HSE06 predicts that Cu2HgTiS4 (I-42m, no. 121) (uniaxially strained by +2.25% along [100]) has a computed E_gap of 1.26 eV.
PBEsol predicts that wolframite-type InTaO4 (-1% (010) biaxial strain) has a computed E_gap of 3.66 eV.
PET-OMat-S (machine-learned potential) gives SrMnZnP (P4/nmm) (remark: without LO-TO splitting) a highest optical phonon frequency at Γ of 384 1/cm.
BLYP predicts that ordered GeS0.75Te0.25 (C2/m, no. 12) (remark: doubtful: it includes the strain energy of another functional's geometry) has a formation energy from the elements of -0.09 eV per atom.
rVV10 predicts that C2H6Cd (P21/c, no. 14) has a volume of 10.5 A^3/atom.
rSCAN gives WMn2AlB4 (Pmmm, no. 47) a total magnetic moment per atom of 0.45 μB/atom.
PBEsol predicts that CoPt2Ge4 (C2/m) has a formation energy from the elements of -0.38 eV per atom.
HSE06 gives YCuPbS3 (P21/m, no. 11) a mass per unit volume of 5.808 g cm⁻³, an average nearest-neighbor distance of 2.521 Å, a lattice parameter a of 3.923 Å, a b lattice parameter of 10.23 Å, a c lattice constant of 6.787 Å and a ∠(a, c) of the conventional cell of 106.8 °. Measurements on YCuPbS3 (orthorhombic) find a density of 5.818 g/cm³ (calculated from lattice parameters, X-ray diffraction).
CHGNet 0.3.0 (machine-learned potential) gives PdCo2RhO6 (R3) (R3 order with 50% unlike pairs) a second-order elastic constant C44 of 45.94 GPa, a maximum zone-centre vibrational frequency of the computational cell of 485.5 1/cm, a total energy with respect to the R3 configuration with 100% unlike-atom pairs of 1.021 meV per atom, a VRH Poisson's ratio of 0.366, a speed of sound (longitudinal, polycrystalline) of 5.419 km/s and a S-wave velocity of the polycrystalline material of 2.488 km/s.
r²SCAN gives Li2CaNb2O7 (I4/mmm, no. 139) a hole effective mass (harmonic mean over directions) of 1.717 m0.
CHGNet 0.3.0 (machine-learned potential) predicts that RbCrS2O8 (P-3, no. 147) has a B_0 of 23 GPa.
PBEsol+DMFT gives BaAg2MnS4 (I222, no. 23) a highest long-lived on-site d-electron moment in the paramagnetic (PM) phase of 3.543 Bohr magnetons and a highest instantaneous on-site magnetic moment of the d electrons of 3.749 Bohr magnetons.
PBEsol+SOC gives FeAg8 (I4/mmm) a density of states within about 0.2 eV of the Fermi energy of 0.729 states/eV per atom, a max. atomic spin moment m_s of 3.018 Bohr magnetons and a max. abs. orbital moment on a single atom of 0.146 Bohr magnetons.
r²SCAN predicts that GaAlPSb (P-4m2, no. 115) has a conduction-band effective mass of 0.15 m0.
LDA gives Mn2CrSe4 (P-42m, no. 111) (remark: doubtful: the run may have ended in a false, metastable or unconverged electronic or spin state) a density of states within about 0.2 eV of the Fermi energy of 1.503 states/eV per atom, an electron spin polarization in an energy window around E_F of -26.14 % and a max. atomic spin moment m_s of 3.101 Bohr magnetons.
rev-vdW-DF2 gives TaS2 (R-3m, no. 166) (uniaxially strained by +2.4% along [11-20]) a volume of 19.6 A^3/atom. In experiments on unstrained TaS2 (Fmm2), the volume is 35.06 Å³/atom (diffraction).